r²SCAN-L gives Co₂SbO₆ [P3̄1m, trigonal] a magnetic moment of 0.1 μB per atom.
r2SCAN meta-GGA gives Ag₄Co₃Sr₂ [Fmmm, orthorhombic] (remark: not the ground state) a magnetic moment of 0.5 μB per atom.
HSE06 hybrid DFT gives VO2 [Cmcm] (+2.25% biaxial strain in the (001) plane) a magnetic moment of 0.3 μB per atom.
r2SCAN meta-GGA predicts that Al₂Cu₃Mn [Cmmm, orthorhombic] (external pressure of 8 GPa) has a magnetic moment of 0.5 μB per atom.
GAM gives Al₇Co₅ [Amm2, orthorhombic] ([100], [010] shear strain component = +4.5%) a magnetic moment of 0.3 μB per atom.
DFT (PBEsol) gives GaMn₅ [Cmmm, orthorhombic] (ε_biax = -0.5% in the (001) plane) a magnetic moment of 0.6 μB per atom.
DFT (PBEsol) gives Ni₄PtFe₃ [C2/m, monoclinic] (ε_biax = -4.5% in the (010) plane) a magnetic moment of 1.4 μB per atom.
DFT (PBEsol) predicts that IrCu [Pm-3m] has a magnetic moment of 0.3 μB per atom.
BEEF-vdW predicts that AlFe₂Ge [Fmm2, orthorhombic] (collinear AFM, moments changing sign from one (001) plane to the next) (remark: doubtful) has a magnetic moment of 0.0 μB per atom.
BEEF-vdW predicts that ZnRh₅Co₄ [P4/mmm, tetragonal] (+2% uniaxial strain parallel to [100]) has a magnetic moment of 1.0 μB per atom.
DFT (PBEsol) gives Pt₆CrMo [P4/mmm, tetragonal] (ε_biax = +2% in the (100) plane) a magnetic moment of 0.5 μB per atom.
OFR2 predicts that Cu₃Mn₂Ge [P6₃/mmc, hexagonal] (remark: not the ground state) has a magnetic moment of 1.3 μB per atom.
r²SCAN+D3(BJ) gives Mo₃ZrS₅Te₃ [P3m1, trigonal] a magnetic moment of 0.1 μB per atom.
MS-B86bl gives FeMn [Cmmm, orthorhombic] (remark: doubtful) a magnetic moment of 0.0 μB per atom.
PBEsol+U predicts that MnO [R3̄m, rhombohedral] (ε_biax = -2.4% in the (0001) plane) has a magnetic moment of 0.0 μB per atom.
r2SCAN meta-GGA gives Bi₂CoBa [Cmcm, orthorhombic] (collinear AFM, moments changing sign from one (100) plane to the next) a magnetic moment of 0.0 μB per atom.
B1WC predicts that C10H14FeN4O12 [P-1] (at 4 GPa) has a magnetic moment of 0.1 μB per atom.
optB88-vdW+SOC gives CoW₆Ta [P4/mmm, tetragonal] (using the TaW₆Mo cell parameters) a magnetic moment of 0.2 μB per atom.
DFT (PBEsol) gives InCo₂Mn [Fm3̄m, cubic] a magnetic moment of 1.1 μB per atom.
DFT (PBEsol) predicts that RuScSr₂O₆ [P1̄, triclinic] (using the Sr₂LaRuO₆ cell parameters) has a magnetic moment of 0.3 μB per atom.
PBEsol+SOC gives Ce₂SeH₄ [R3̄m, rhombohedral] a magnetic moment of 0.3 μB per atom.
r2SCAN meta-GGA gives cubic Mn3Ga [Fm-3m] a magnetic moment of 1.0 μB per atom. In experiments on Mn3Ga (cubic D0_3, Fm-3m), the saturation moment per atom is 0.133 μB (film, 300 K, on V-buffered MgO, possible atomic disorder).
r2SCAN meta-GGA predicts that Pt₇Cr₃ [C2/m, monoclinic] has a magnetic moment of 0.9 μB per atom. As measured, Cr0.3Pt0.7 (phase not stated) has a saturation moment per atom of 0.52 μB (20 K, ordered alloy).
WC predicts that MnBi2O6 [P-31m] has a magnetic moment of 0.3 μB per atom.
DFT (PBEsol) gives GaMn₂S₄ [Fd3̄m, cubic] (remark: not the ground state) a magnetic moment of 1.1 μB per atom.
HSE06 hybrid DFT predicts that GdSiO [R3̄m, rhombohedral] has a magnetic moment of 2.3 μB per atom.
DFT (PBEsol) predicts that Mn₁₂Ge₅ [R32, rhombohedral] (remark: doubtful) has a magnetic moment of 1.0 μB per atom.
rev-vdW-DF2 predicts that MgCoO2 [P4/mmm] (remark: not the ground state) has a magnetic moment of 0.5 μB per atom.
r2SCAN meta-GGA predicts that CuCo₅Ni₂ [Cmmm, orthorhombic] has a magnetic moment of 1.3 μB per atom.
DFT (PBEsol) gives SrAg2CuF8 [I-4] a magnetic moment of 0.1 μB per atom.
HSE06 hybrid DFT gives NiCr2SnO6 [R3] (+1.5% biaxial strain in the (11-20) plane) a magnetic moment of 0.4 μB per atom.
r2SCAN meta-GGA gives Cu₂USi₂ [P4/nmm, tetragonal] (ε_biax = +3% in the (100) plane) a magnetic moment of 0.5 μB per atom. In the lab, unstrained Cu2USi2 (I4/mmm) shows a saturation moment per atom of 0.31 μB (single crystal, 4.2 K, magnetisation).